First-principles data

Task: estimate the HSE06 hybrid DFT result for K2AgAs in Cmcm, No. 63.
Answer: calculated Eg 1.82 eV

Task: estimate the DD-r²SCANH with spin-orbit coupling result for Zr3SiO8 in I-42m, No. 121.
Answer: calculated Eg 6.48 eV

Task: estimate the r²SCAN+rVV10 result for monoclinic thallium indium disulfide.
Answer: calculated Eg 1.78 eV
In experiments on it, the band gap is 2.28 eV (layered, fundamental absorption edge).

Task: estimate the r²SCAN+rVV10 result for MgIn2F4 in I4/mmm.
Answer: calculated Eg 2.71 eV

Q: What does HSE06 hybrid DFT give for K2PtS2 in Immm, No. 71?
A: The calculated Eg is 2.38 eV.

Task: estimate the DD-r²SCANH with spin-orbit coupling result for Ti2NbO2N3 in Cmc21, No. 36.
Answer: calculated Eg 1.77 eV

Task: estimate the HSE06 hybrid DFT result for rubidium hydrosulfide in P21/m, No. 11.
Answer: calculated Eg 4.19 eV

Task: estimate the r²SCAN+rVV10 result for Zr3P2Te2 in R-3m, No. 166.
Answer: calculated Eg 0.00 eV

Q: What does r2SCAN meta-GGA give for strontium fluoroberyllate in P21/c, No. 14?
A: The calculated Eg is 8.62 eV.

Q: What does r²SCAN+U give for Sm2CoAlO6 in R-3, No. 148 (remark: 4f levels left out)?
A: The calculated Eg is 2.90 eV.

Q: What does evGW0 give for Ga4P4Se3S13 in P1?
A: The calculated Eg is 3.93 eV.

Q: What does HSE06 hybrid DFT give for NaLiTe in F-43m, No. 216?
A: The calculated Eg is 3.35 eV.

Task: estimate the r2SCAN meta-GGA result for Pd3S8 in R-3.
Answer: calculated Eg 0.00 eV

Q: What does HSE06 hybrid DFT give for potassium peroxide in C2/m, No. 12?
A: The calculated Eg is 4.13 eV.

Task: estimate the DD-RSH-CAM with spin-orbit coupling result for potassium dichloroiodate in Pbca, No. 61.
Answer: calculated Eg 4.94 eV

Task: estimate the r2SCAN meta-GGA result for NaAu4Zn4 in P4/mbm, No. 127.
Answer: calculated Eg 0.00 eV

Task: estimate the HSE06 hybrid DFT result for SbO(AsO4) in P212121, No. 19.
Answer: calculated Eg 4.09 eV

Task: estimate the r²SCAN+rVV10 result for strontium iodate in Fdd2, No. 43.
Answer: calculated Eg 4.28 eV

Q: What does HSE06 hybrid DFT give for K2TlPO4 in Imm2?
A: The calculated Eg is 5.04 eV.

Q: What does r2SCAN meta-GGA give for Sr2MgH6 in P-3m1, No. 164?
A: The calculated Eg is 3.31 eV.

Task: estimate the HSE06 hybrid DFT result for Bi2AlSe2BrCl4 in P-1, No. 2.
Answer: calculated Eg 1.83 eV

Q: What does r2SCAN meta-GGA give for Li5BiO5 in P-1, No. 2?
A: The calculated Eg is 2.17 eV.

Task: estimate the HSE06 hybrid DFT result for LiGe2Cl3 in P-3m1.
Answer: calculated Eg 1.22 eV

Q: What does HSE06+D3 give for NaCdAs in Pnma, No. 62?
A: The calculated Eg is 0.42 eV.

Q: What does HSE06 hybrid DFT give for magnesium borohydride in I-4m2, No. 119?
A: The calculated Eg is 7.73 eV.

Q: What does DD-r²SCANH with spin-orbit coupling give for monoclinic indium niobate?
A: The calculated Eg is 5.55 eV.

Q: What does r²SCAN+rVV10 give for AcTe3 in Cmcm?
A: The calculated Eg is 0.00 eV.

Task: estimate the DFT-LDA result for CuAlSi in F-43m.
Answer: calculated Eg 0.00 eV

Q: What does HSE06 hybrid DFT give for Sn2SiS4 in P2/c, No. 13?
A: The calculated Eg is 1.58 eV.
Experimentally, Sn2SiS4 (monoclinic, P21/c) has a band gap of 2.0 eV.

Task: estimate the r2SCAN meta-GGA result for Y5Ir3 in P63/mcm.
Answer: calculated Eg 0.00 eV

Task: estimate the r²SCAN+rVV10 result for lithium aluminum telluride in Ibam, No. 72.
Answer: calculated Eg 1.91 eV

Task: estimate the r2SCAN meta-GGA result for Ti6MoGe in I4/mmm, No. 139.
Answer: calculated Eg 0.00 eV